Calculated properties

r2SCAN meta-GGA predicts that CsRb2Li3Sb2 (R-3m, no. 166) has a net magnetization of 0.00 μB/atom. r2SCAN meta-GGA gives LiAlSi3 (P3m1) a calculated band gap of 0.00 eV. r2SCAN+rVV10 predicts that CsTlSn2Te4 (I222, no. 23) has a formation enthalpy of -0.48 eV/atom. r2SCAN+rVV10 with independent particles and r2SCAN+rVV10's gap, where absorption reaches 1 per μm gives HfSnTe4 (Cmc21, no. 36) (remark: by direct transitions alone, 0.49 eV above the indirect gap) an E(α = 1 μm⁻¹) of 0.84 eV. r2SCAN, for the best-conducting or the mean polarisation gives HfVSb (I4/mmm, no. 139) an energy of the lowest-lying plasmon mode for the most conducting or the mean polarization of 18.54 eV. r2SCAN meta-GGA gives RbBa3Bi4O12 (R32, no. 155) a net magnetization of 0.00 μB/atom. HSE06 hybrid DFT gives Ga4SnS4 (Pa-3, no. 205) a calculated Eg^dir of 2.84 eV. HSE06 hybrid DFT gives Ga2Te3 (Cc) a calculated band gap of 1.36 eV. Measurements on Ga2Te3 (F-43m) find a band gap of 1.1 eV (298 K). r2SCAN+rVV10 predicts that KCuZnHfSe4 (Ama2) has a hole effective mass in the heaviest direction of 3.53 m_0, an energy separation to the next band at the valence band maximum of 0.73 eV, a minimum CB to CB+1 separation ΔE_min around the CBM of 0.11 eV and a minimum splitting between the top two valence bands near the VBM of 0.61 eV. HSE06 hybrid DFT predicts that Sr4Cu3In2P5 (P-6m2, no. 187) has a formation enthalpy of -0.86 eV/atom. r2SCAN+rVV10 with independent particles and HSE06's gap, where absorption reaches 1 per μm gives barium disulfide (BaS2) (I4/mcm, no. 140) (remark: by direct transitions alone, 0.54 eV above the indirect gap) an E(α = 1 μm⁻¹) of 2.91 eV. HSE06 hybrid DFT predicts that RbBe2F5 (P321, no. 150) has a calculated Eg^dir of 9.40 eV. r2SCAN+rVV10 gives TiTe (P-6m2) a D_calc of 6.92 g/cc, an energy relative to competing phases of 82 meV per atom, a cohesion energy of 4.42 eV/atom and a density of states at the Fermi level of 0.24 per eV per atom. r2SCAN meta-GGA predicts that beta-lithium orthophosphate has a calculated band gap of 6.83 eV. When Li3PO4 (γ, Pnma) is measured, the band gap is 8.0 eV (single crystal). r2SCAN+rVV10 gives Tl3InBrCl3 (R3m, no. 160) a formation enthalpy of -1.08 eV/atom. r2SCAN+rVV10, averaged at 300 K gives YScS3 (Cmcm, no. 63) an average hole effective mass of 0.64 m_0. HSE06 hybrid DFT gives (NO2)BrF6 (P1) a calculated band gap of 5.67 eV. r2SCAN+D4, averaged at 300 K predicts that aurous iodide (AuI) (I41/amd, no. 141) has an average hole effective mass of 0.83 m_0. r2SCAN meta-GGA gives Sr3SnS4 (Pm-3m, no. 221) a D_calc of 3.94 g/cc and a cohesion energy of 4.51 eV/atom. r2SCAN+rVV10 gives Na3Au3Bi2 (R-3m, no. 166) a D_calc of 8.92 g/cc, an energy relative to competing phases of 22 meV per atom, a cohesion energy of 2.80 eV/atom and a density of states at the Fermi level of 0.04 per eV per atom. r2SCAN+rVV10 gives CsAgO (I4/mmm) a volume per atom of 26.2 Å³/atom. In experiments on CsAgO (I4/mmm), the volume is 26.96 Å³/atom (diffraction). PBEsol, harmonic predicts that bismuth antimonide (BiSb) (Fm-3m, no. 225) has a lowest Γ-point optical phonon frequency (PBEsol, negative if imaginary) of -100 1/cm, a highest zone-centre vibrational frequency in PBEsol neglecting LO–TO splitting of -100 1/cm, a PBEsol-calculated frequency of the lowest-lying cell-doubling phonon (negative for an unstable mode) of 17 1/cm, a GGA-PBEsol frequency of the leading phonon instability (negative, 0 if absent) of -100 1/cm and a PBEsol highest phonon frequency ω_max of 134 1/cm. HSE06 hybrid DFT predicts that Rb2Po2O5 (Imm2, no. 44) has a calculated Eg^dir of 0.96 eV. r2SCAN meta-GGA predicts that VCuBe4 (F-43m, no. 216) has a volume per atom of 9.7 Å³/atom. r2SCAN meta-GGA predicts that CuTi4N3 (P63/mmc, no. 194) has a signed spin polarisation of the current (majority +, minority −) of 0.0 %, a smallest principal plasma frequency of 3.06 eV, a maximum plasma frequency over all directions of 3.60 eV, a ρλ figure of merit of 15.6 10⁻¹⁶ Ω m², a ρλ along the best axis of 14.1 10⁻¹⁶ Ω m² and a (ρλ)_max (worst axis) of 20.0 10⁻¹⁶ Ω m². r2SCAN meta-GGA gives C14 Laves phase ScRe2 a net magnetization of 0.00 μB/atom. r2SCAN, of the electrons alone, at long wavelengths predicts that dipotassium cyanamide (K2CN2) (C2/m, no. 12) has an optical refractive index of 1.619 and a Δn of 0.264. r2SCAN meta-GGA predicts that BaPb2F6 (P-3m1, no. 164) (remark: without LO-TO splitting) has an ω_max(Γ) of 316 1/cm. PBEsol, for the best-conducting or the mean polarisation gives CdTaS2 (P63/mmc, no. 194) (wavelength: 633, thickness: 200) an energy of the lowest-lying plasmon mode for the most conducting or the mean polarization of 1.54 eV. r2SCAN+D4 predicts that β-zirconium chloronitride has a calculated Kane energy at the minimum direct band gap of 0.03 eV and a calculated energy of the absorption threshold above the fundamental gap of 1.03 eV. r2SCAN meta-GGA gives Li2MgZrO4 (I-4m2, no. 119) a D_calc of 4.05 g/cc, an energy relative to competing phases of 15 meV per atom and a cohesion energy of 5.69 eV/atom. r2SCAN+D4 gives LiZrCl3 (P-6) a net magnetization of 0.00 μB/atom.